DFT results

compound	space group	system	functional	volume [Å³ per atom]	observed
WSi2	Pnma	+0.8% biaxial strain in the (001) plane	PET-OMat-S (machine-learned potential)	14.5	unstrained WSi2 (I4/mmm): volume = 13.48 Å³/atom (diffraction)